First-principles data

| Crystal | Symmetry | Case | measured | Theory | Remark | Result |
|---|---|---|---|---|---|---|
| ScInSnF6 | P3m1 | holes | - | r²SCAN+SOC | The holes are so heavy that they may hop rather than move in bands, which the calculation assumes | Seebeck coefficient at 600 K (doping 1e+18 per cm³) 793 μV/K; Seebeck coefficient at 600 K (doping 1e+19 per cm³) 595 μV/K; Seebeck coefficient at 600 K (doping 1e+20 per cm³) 396 μV/K; Seebeck coefficient at 600 K (doping 1e+21 per cm³) 196 μV/K |
| beta-NaFeO2-type ZnGeN2 | - | - | - | DFT-r2SCAN | signs depend on the cell's orientation | piezoelectric strain coefficient (d15) -3.6 pC/N; piezoelectric strain coefficient (d24) -2.9 pC/N; piezoelectric strain coefficient (d31) -1.3 pC/N; piezoelectric strain coefficient (d32) -1.5 pC/N; piezoelectric strain coefficient (d33) 2.4 pC/N |
| Zn2SiO4 | I-42m | - | Zn2SiO4 (R-3): refractive index = 1.719 (powder, at 589 nm, along c, grain immersion in white light); Zn2SiO4 (willemite): refractive index = 1.691 (single crystal, at 589 nm, in the basal plane, natural crystal, 1.33% impurities) | DFT-r2SCAN | - | refractive indices for light polarised (across c) 1.745; refractive indices for light polarised (along c) 1.734 |
| α-cristobalite GeO2 | - | n-type carriers | - | r²SCAN+SOC | - | Seebeck coefficient at 600 K (doping 1e+18 per cm³) -481 μV/K; Seebeck coefficient at 600 K (doping 1e+19 per cm³) -286 μV/K; Seebeck coefficient at 600 K (doping 1e+20 per cm³) -115 μV/K |
| RbBa4Sb3O | I4/mcm | - | - | HSE06+SOC | - | undoped carriers of each sign (900 K) 4.6e+16 per cm³ |
| CaCN2 | R-3m | - | - | DFT-r2SCAN | - | rms displacement along one axis at 298 K (Ca) 0.098 Å; rms displacement along one axis at 298 K (C) 0.095 Å; rms displacement along one axis at 298 K (N) 0.110 Å |
| ZrCoSi | Pnma | - | - | DFT-r2SCAN | - | rms displacement along one axis at 0 K (Zr) 0.035 Å; rms displacement along one axis at 0 K (Co) 0.040 Å; rms displacement along one axis at 0 K (Si) 0.045 Å |
| V2MoO8 | Cmm2 | - | - | r²SCAN+rVV10 and r²SCAN | - | mean electronic permittivity 5.85 |